First-principles data

At the DFT-LDA level, the neutral Al vacancy (site 1 of 3) in Al₃InZn₂O₈ in P1 (28-atom supercell) shows a calculated largest energy gap near the Fermi level of 1.914 eV and a calculated energy gap between occupied and unoccupied states of 0.000 eV.
At the DFT-LDA level, SnMg₂SiN₄ in I4̄ shows a calculated largest energy gap near the Fermi level of 2.192 eV and a calculated energy gap between occupied and unoccupied states of 2.192 eV.
According to r2SCAN+rVV10, Se-site P in ordered CdS₀.₇₅Se₀.₂₅ in P3m1 (with 25% phosphorus) (remark: doubtful: the moment doesn't fit the electron count, so bands are partly filled on this k-mesh) has a calculated largest energy gap near the Fermi level of 0.850 eV and a calculated energy gap between occupied and unoccupied states of 0.000 eV.
According to HSE06 hybrid DFT, the neutral Br vacancy (site 2 of 3) in ordered TaBr₂.₅Cl₁.₅ in Cm (30-atom supercell) has a calculated largest energy gap near the Fermi level of 1.000 eV, a calculated energy gap between occupied and unoccupied states of 0.617 eV, a total spin moment per cell of 1 μB and a maximum atom-resolved spin moment of 0.326 μB.
At the r2SCAN meta-GGA level, the neutral Sn self-interstitial in SnK₅As₃ in P2₁/c (36-atom supercell) shows a calculated largest energy gap near the Fermi level of 0.440 eV and a calculated energy gap between occupied and unoccupied states of 0.440 eV.
At the HSE06 hybrid DFT level, Sn₂SiGeC₄ in P4̄m2 shows a calculated largest energy gap near the Fermi level of 1.984 eV and a calculated energy gap between occupied and unoccupied states of 1.984 eV.
At the PBE0@PBE level, the neutral Zr vacancy (site 2 of 3) in ordered ZrS₁.₅Se₀.₅ in P3̄m1 (36-atom supercell) shows a calculated largest energy gap near the Fermi level of 1.899 eV and a calculated energy gap between occupied and unoccupied states of 1.899 eV.
At the r2SCAN meta-GGA level, the neutral H vacancy (site 2 of 2) in NaKH₂S₂ in Pm (36-atom supercell) shows a calculated largest energy gap near the Fermi level of 2.772 eV and a calculated energy gap between occupied and unoccupied states of 0.672 eV.
According to HSEsol, the neutral Sn vacancy in ordered Sn₀.₅Si₀.₅O₂ in Cmmm (24-atom supercell) has a calculated largest energy gap near the Fermi level of 2.902 eV, a calculated energy gap between occupied and unoccupied states of 0.000 eV, a total spin moment per cell of 1.996 μB and a maximum atom-resolved spin moment of 0.279 μB.
Experiment gives undoped MgO (magnesia, Fm-3m) a band gap of 7.8 eV. According to HSE06 hybrid DFT, the neutral O vacancy in B4 MgO (36-atom supercell) has a calculated largest energy gap near the Fermi level of 2.977 eV and a calculated energy gap between occupied and unoccupied states of 2.977 eV.
At the rev-vdW-DF2 level, ordered In₀.₇₅Al₀.₂₅N in Pm shows a calculated largest energy gap near the Fermi level of 0.229 eV and a calculated energy gap between occupied and unoccupied states of 0.229 eV.
Experiment gives CuP2 (P21/c) a band gap of 1.55 eV (optical absorption edge at room temperature). According to DFT (PBE), CuP₂ in P2₁/c has a calculated largest energy gap near the Fermi level of 0.854 eV and a calculated energy gap between occupied and unoccupied states of 0.854 eV.